TiTaNb2C4 (No. 99), (1 1 0) slab, 6.6 Å thick film
functional: PBEsol
work function: 3.55 eV

nisbite (nickel diantimonide), (0 1 0) slab, 12.7 Å thick film
functional: PBEsol
density of states within about 0.2 eV of the Fermi level: 0.552 states/eV per atom

TaCu (No. 166), (11-20) slab, 6.9 Å thick film
functional: PBEsol
remark: doubtful
density of states within about 0.2 eV of the Fermi level: 0.819 states/eV per atom

Sn2PtS3Se3 (No. 8), two-dimensional crystal, 2L
functional: HSEsol
remark: doubtful
ionization energy: 6.28 eV

NaCl-type cesium iodide, (1 1 0) slab, 11.1 Å thick film
functional: PBE
theoretical smallest direct gap: 3.462 eV
experiment: bulk CsI (Pm-3m): band gap = 6.2 eV

GaAlO3 (No. 148), (0001) slab, 17.9 Å thick film
functional: PBE
surface energy: 0.90 J/m²

europium sulfide (No. 225), (0 0 1) slab, 11.4 Å thick film
functional: PBEsol
mean distance to the nearest neighbour: 2.821 Å
distance between the film's outermost nuclei: 8.664 Å
shortest distance between two atoms: 2.784 Å

silica (No. 155), (10-10) slab, 9.3 Å thick film
functional: HSE06@PBE
theoretical band gap: 5.65 eV
experiment: bulk SiO2 (hexagonal, P3121): band gap = 8.9 eV (direct)

ScHfRu2 (No. 123), (1 1 0) slab, 4.6 Å thick film
functional: PBE
work function: 4.14 eV

ordered Ga0.5Al1.5NAs (No. 160), neutral aluminum-on-gallium antisite defect, 32-atom host supercell, chemical potentials taken from the elemental phases
functional: PBEsol
formation energy: -0.64 eV

HP3-silicon disulfide, (1 1 0) slab, 7.6 Å thick film
functional: MS2
remark: doubtful: it includes the strain energy of another functional's geometry
surface energy: 0.70 J/m²

Ge2MoCrTe6 (No. 146), two-dimensional crystal, layer number N = 1
functional: PBE+D3(BJ)
ionization energy: 4.87 eV

B2 TiRu (No. 221), substitutional tungsten on the titanium site, site fraction 1/16
functional: r2SCAN
remark: doubtful
substitution energy: 2.02 eV

ScIn3O6 (No. 155)
functional: MACE-MPA-0 (machine-learned potential)
formation energy: -2.20 eV per atom

NbWS2Se2 (No. 156), neutral tungsten vacancy, 24-atom host supercell, chemical potentials taken from the elemental phases
functional: LDA
remark: doubtful: it includes the strain energy of another functional's geometry
formation energy: 5.12 eV

BiSbI6 (No. 149)
functional: r2SCAN+D3(BJ)
lattice constant a: 7.497 Å
lattice constant c: 7.027 Å
density: 5.303 g/cm³
mean distance to the nearest neighbour: 3.041 Å
mean spacing of the layers: 7.027 Å